Simulation summary

According to HSE, the (010) surface of Fe4Co3PtNi2 [Amm2] (7.2 Å film) has a WF of 4.3 eV. At the GGA-PBEsol level, cobalt replacing copper in AlCuPt2 [P4/mmm] (1 in 8) shows a lattice parameter a of 3.930 Å, a c-axis lattice parameter of 3.521 Å, an average bond length at the dopant site (12 nearest neighbors) of 2.675 Å and a ΔV_atom/V_atom of -0.109 %. At the optB88-vdW level, Al substituting for Pb (site 1 of 2) in Pb3O4 [Pbam] (1 in 12) shows a calculated largest energy gap near the Fermi level of 0.841 eV and a calculated gap between the highest occupied and lowest unoccupied levels of 0.000 eV. Measurements on undoped Pb3O4 (red lead, P42/mbc) find a band gap of 2.14 eV. According to r²SCAN, BaBi2In3 [C2/m] has a formation energy of -0.4 eV/atom. According to HSE, RuSn4 (110) [Ccce] (10.9 Å film) has a calculated bandgap of 0.0 eV. At the r²SCAN level, Cs4PdPtTe4 [C2/m] shows a hole effective mass (harmonic mean over directions) of 1.226 m_e and an energy relative to the composition-weighted average of Cs2PdTe2 and Cs2PtTe2 in their Immm forms of 1.915 meV atom⁻¹. According to GGA-PBEsol, GeSi2Ti2V (100) [Cmmm] (10.6 Å film) has an average DOS within approximately ±0.2 eV of the Fermi level of 0.682 states/eV per atom. At the PET-OMAD-S (machine-learned potential) level, selenium replacing tellurium in Sb3Te2 [R-3m] (1 in 26) (remark: doubtful: it relaxed to a cell whose proportions differ from the given one's by over 8%) shows an energy of substitution of -0.1 eV. At the r2SCAN+rVV10+SOC level, the (0001) surface of Ti6Bi2N [P-3m1] (9.6 Å film) shows a WF of 4.0 eV. According to GGA-PBEsol, phosphorus replacing antimony (6-fold site) in a sheet of ordered BiSbS1.5Se1.5 (1 in 12) (remark: doubtful) has a conduction band minimum below the vacuum level of 4.6 eV. According to r²SCAN, Au3Sc (100) [Pmmn] (4.8 Å film) has a surface energy of 1.0 J/m^2. At the PET-MAD-S 1.6 (machine-learned potential) level, IrRhSiZn (110) [F-43m] (8.4 Å film) shows a surface energy of 1.6 J/m^2. According to HSE, neutral antisite germanium on the indium sublattice in GeInNi [F-43m] (24-atom cell) has an average DOS within approximately ±0.4 eV of the Fermi level of 0.297 states/eV per atom. According to r²SCAN, Ag2Mg3Rh (10-10) [P-3m1] (7.8 Å film) has a mean nearest-neighbour distance of 2.662 Å, a height difference between the highest and lowest nuclei in the film of 6.745 Å and a minimum atomic pair distance r_min of 2.531 Å. At the GGA-PBEsol level, FeNiPdPt (11-20) [R3m] (4.0 Å film) shows an average DOS within approximately ±0.2 eV of the Fermi level of 1.293 states/eV per atom, a spin polarization near E_F of -64.79 % and a largest single-site spin moment (m_max) of 3.039 μ_B. According to r2SCAN+D3(BJ), niobium replacing hafnium (site 2 of 4) in ordered HfS1.25Se0.75 [P3m1] (1 in 12) has a total spin moment m_s of the cell of 1 μ_B and a largest single-site spin moment (m_max) of 0.599 μ_B. At the HSE level, NNi6Pd2 (111) [Fm-3m] (4.2 Å film) (remark: doubtful: it includes the strain energy of another functional's geometry) shows a surface energy of 1.7 J/m^2. At the rev-vdW-DF2 level, C2GaSeTi4 [P-6m2] shows an average DOS within approximately ±0.4 eV of the Fermi level of 0.349 states/eV per atom. According to GGA-PBEsol, a neutral Co-on-Sn antisite in Fe2CoSnN [P4/mmm] (30-atom cell) has a mean outward relaxation of the nearest neighbours around the defect of -0.093 Å and a greatest distance moved by any host atom of 0.111 Å. According to MACE-MPA-0 (machine-learned potential), β-MoSi2 [P6222] has a V/N of 13 A^3/atom. When MoSi2 (I4/mmm) is measured, the volume is 13.42 Å³/atom (diffraction). According to optB88-vdW, IrLaSn3 (100) [I4mm] (9.5 Å film) has a WF of 4.2 eV. At the GGA-PBEsol level, Pd4Si4Sr (100) [I4/m] (8.3 Å film) shows an average DOS within approximately ±0.2 eV of the Fermi level of 0.294 states/eV per atom. At the HSE level, PdRhRu12 [P2/m] shows a formation energy of 0.2 eV/atom. According to HSE, Hf2MnRh (110) [P4/mmm] (6.7 Å film) has an average DOS within approximately ±0.2 eV of the Fermi level of 0.607 states/eV per atom, a spin polarization near E_F of -38.40 % and a largest single-site spin moment (m_max) of 3.670 μ_B. According to LDA, bismuth replacing sulfur in In2S3 [R-3c] (1 in 18) (remark: doubtful) has a total spin moment m_s of the cell of 0.001 μ_B and a largest single-site spin moment (m_max) of 0.000 μ_B. According to HSE, a neutral oxygen interstitial in CuO3Y [Pnma] (40-atom cell) has a calculated largest energy gap near the Fermi level of 0.996 eV, a calculated gap between the highest occupied and lowest unoccupied levels of 0.996 eV, a total spin moment m_s of the cell of 2 μ_B and a largest single-site spin moment (m_max) of 0.686 μ_B. At the AM05 level, Au2La2Ni (010) [C2/m] (8.0 Å film) (remark: doubtful: it includes the strain energy of another functional's geometry) shows a surface energy of 1.3 J/m^2. According to r²SCAN, BCPdY (100) [P4/nmm] (7.4 Å film) has a mean nearest-neighbour distance of 1.881 Å, a height difference between the highest and lowest nuclei in the film of 5.745 Å and a minimum atomic pair distance r_min of 1.428 Å. At the optB88-vdW level, B19 MoRh (001) [Pmma] (14.3 Å film) shows a WF of 5.2 eV. According to PET-MAD-S 1.6 (machine-learned potential), Ca2In3MgZn8 [P-4m2] has a V/N of 20 A^3/atom. According to r²SCAN, neutral antisite germanium on the cobalt sublattice (next to 8 Co, 2 Ge and 3 Si) in ordered Co2Si0.5Ge0.5 [Pmc21] (24-atom cell) has an average DOS within approximately ±0.4 eV of the Fermi level of 0.568 states/eV per atom, a spin polarization near E_F of -23.71 %, a total spin moment m_s of the cell of 10.36 μ_B and a largest single-site spin moment (m_max) of 1.410 μ_B. According to HSE, a (110)-oriented film of AuBa2Mg (about 8 Å thick (on the ordered crystal's own axes), with Ni for the outermost Au) has a WF of 2.3 eV.